| formula | space group | theory | result | experimental value |
|---|---|---|---|---|
| RbLa3O4F2 | P-3m1 | DFT-HSE06 | theoretical Eg^dir 5.05 eV; density 5.57 g/cc; formation energy with respect to competing phases 55 meV atom⁻¹ | - |
| stannite CuZn2InSe4 | - | DFT-HSE06 | theoretical Eg^dir 1.48 eV | - |
| cubic Cs2CdZnCl6 | Fm-3m | DFT-HSE06 | theoretical Eg^dir 3.13 eV | - |
| rhombohedral LaLuN2 | R-3m | HSEsol | theoretical Eg^dir 0.98 eV; density 9.15 g/cc; formation energy with respect to competing phases 82 meV atom⁻¹ | - |
| monoclinic KLiSi2O5 | P21 | DFT-HSE06 | theoretical Eg^dir 6.72 eV | - |
| Tl3TaS4 | R3c | DFT-HSE06 | theoretical Eg^dir 3.61 eV | Tl3TaS4 (I-43m): optical gap 2.6 eV (optical transmittance edge) |
| rhombohedral TlScSe2 | R-3m | DFT-HSE06 | theoretical Eg^dir 1.94 eV | - |
| monoclinic Ba2GeAs2 | P21/c | DFT-HSE06 | theoretical Eg^dir 1.18 eV | - |
| NaInSe2 | R-3m | r²SCANh | theoretical Eg^dir 2.28 eV; density 5.13 g/cc; formation energy with respect to competing phases -41 meV atom⁻¹ | - |
| monoclinic CuIrTeSe3 | P21 | DFT-HSE06 | theoretical Eg^dir 0.50 eV | - |
| Cu2GaAlTe4 | I-4 | DFT-HSE06 | theoretical Eg^dir 1.71 eV | Cu2GaAlTe4 (alloy, I-42d): band gap 1.45 eV (nanostructure) |
| monoclinic BaSiN2 | C2/c | DFT-HSE06 | theoretical Eg^dir 3.67 eV; density 4.95 g/cc; formation energy with respect to competing phases 139 meV atom⁻¹ | BaSiN2 (Cmce): band gap 4.1 eV (powder, diffuse reflectance) |
| triclinic CaFeVO5 | P-1 | r²SCAN+U | theoretical Eg^dir 2.09 eV | - |
| trigonal Ba2RhTaSe6 | P-3m1 | DFT-HSE06 | theoretical Eg^dir 0.97 eV | - |
| BaCuSc(CN2)3 | P63 | r²SCANh | theoretical Eg^dir 3.10 eV; density 3.58 g/cc; formation energy with respect to competing phases 75 meV atom⁻¹ | - |
| tetragonal SrNi(CN)2 | I41/amd | DFT-r2SCAN | theoretical Eg^dir 0.56 eV | - |
| tetragonal Hf2SiO6 | I-42m | PBE0 | theoretical Eg^dir 6.26 eV; density 7.94 g/cc; formation energy with respect to competing phases 260 meV atom⁻¹ | - |
| monoclinic Sr2InTaO6 | C2 | DFT-r2SCAN | theoretical Eg^dir 3.61 eV | Sr2InTaO6 (P21/c): band gap 3.84 eV (powder, diffuse reflectance) |
| tetragonal BaXeF8 | P422 | DFT-HSE06 | theoretical Eg^dir 4.72 eV; theoretical band gap including spin-orbit coupling 4.40 eV; density 4.66 g/cc; formation energy with respect to competing phases 24 meV atom⁻¹ | - |
| K2NiBr6 | P63mc | DFT-HSE06 | theoretical Eg^dir 1.28 eV | - |
| monoclinic SrNi(CN)4 | C2/m | DFT-r2SCAN | theoretical Eg^dir 3.11 eV | - |
| tetragonal K3MnTe4Br | I4/mcm | DFT-PBE | theoretical Eg^dir 0.17 eV | - |
| cubic CuBC4N4 | P-43m | DFT-PBE | theoretical Eg^dir 3.35 eV | - |
| orthorhombic MnCrF7 | Imma | r²SCAN+U | theoretical Eg^dir 2.17 eV | - |